| compound | symmetry | system | theory | result | measured |
|---|---|---|---|---|---|
| Ni3Cu3Sn2 | R-3m | - | PBE | a 4.248 angstrom; unit cell dimension c 21.08 angstrom; crystallographic density Dx 9.133 g/cm3; mean nearest-neighbour distance 2.588 angstrom | - |
| ordered Ga0.75Al0.25P | Pmm2 | -2% strain applied along the [001] axis | PBE | a 3.919 angstrom; lattice parameter b 7.835 angstrom; unit cell dimension c 5.391 angstrom; crystallographic density Dx 3.611 g/cm3; mean nearest-neighbour distance 2.376 angstrom; shortest Al–neighbor distance in the first coordination shell 2.373 angstrom | - |
| Hf3TiN4 | Pmm2 | - | r2SCAN | a 3.093 angstrom; lattice parameter b 5.351 angstrom; unit cell dimension c 5.349 angstrom; crystallographic density Dx 11.99 g/cm3; mean nearest-neighbour distance 2.220 angstrom; shortest Ti–neighbor distance in the first coordination shell 2.210 angstrom | - |
| rutile titania | - | under biaxial strain of -1.5% in the (001) plane | PBE | a 4.577 angstrom; unit cell dimension c 2.998 angstrom; crystallographic density Dx 4.224 g/cm3; mean nearest-neighbour distance 1.962 angstrom; shortest O–neighbor distance in the first coordination shell 1.962 angstrom; longest O bond length in the first coordination shell 1.970 angstrom | unstrained TiO2 (rutile, P42/mnm): a = 4.584, c = 2.953 Å, density 4.23 g/cm³ (from specific gravity) |
| Au3In2 | P-3m1 | under biaxial strain of +1% in the (0001) plane | PBE | a 4.742 angstrom; unit cell dimension c 5.723 angstrom; crystallographic density Dx 12.22 g/cm3; mean nearest-neighbour distance 2.832 angstrom; shortest In–neighbor distance in the first coordination shell 2.803 angstrom; longest In bond length in the first coordination shell 3.436 angstrom | unstrained Au3In2 (P-3m1): a = 4.537, c = 5.659 Å (X-ray diffraction) |
| EuY2Pt3Ge3 | Imm2 | - | PBE+U | a 4.424 angstrom; lattice parameter b 21.56 angstrom; unit cell dimension c 7.650 angstrom | - |
| MoReS4 | Pmma | - | PBE+D3(BJ) | a 12.06 angstrom; lattice parameter b 3.110 angstrom; unit cell dimension c 5.445 angstrom; crystallographic density Dx 6.674 g/cm3; mean nearest-neighbour distance 2.388 angstrom; shortest S–neighbor distance in the first coordination shell 2.373 angstrom | - |
| Cs2AuInBr6 | P4/mmm | - | PBEsol | a 5.424 angstrom; unit cell dimension c 11.12 angstrom; crystallographic density Dx 5.364 g/cm3; mean nearest-neighbour distance 2.912 angstrom | - |
| magnesium silicon nitride | P3m1 | under biaxial strain of +1% in the (0001) plane | PBE | a 3.140 angstrom; unit cell dimension c 5.283 angstrom; crystallographic density Dx 2.961 g/cm3; mean nearest-neighbour distance 1.801 angstrom; shortest Si–neighbor distance in the first coordination shell 1.649 angstrom; longest Si bond length in the first coordination shell 1.649 angstrom | unstrained MgSiN2 (Pna21): density 3140 kg/m³ (ceramic, 300 K) |
| Sc3InN4 | R-3m | -1.5% uniaxial strain along [0001] | PBEsol | a 3.217 angstrom; unit cell dimension c 30.63 angstrom; crystallographic density Dx 5.548 g/cm3; mean nearest-neighbour distance 2.240 angstrom; shortest N–neighbor distance in the first coordination shell 2.220 angstrom; longest N bond length in the first coordination shell 2.297 angstrom | - |
| ZrGeSi2O8 | P2/m | under biaxial strain of -1% in the (100) plane | PBE | a 4.513 angstrom; lattice parameter b 2.861 angstrom; unit cell dimension c 8.911 angstrom; crystallographic density Dx 5.023 g/cm3; mean nearest-neighbour distance 1.842 angstrom; shortest Si–neighbor distance in the first coordination shell 1.798 angstrom | - |
| Nb2Mn4FeCo | P1 | - | PBE | a 5.121 angstrom; lattice parameter b 5.148 angstrom; unit cell dimension c 8.456 angstrom | - |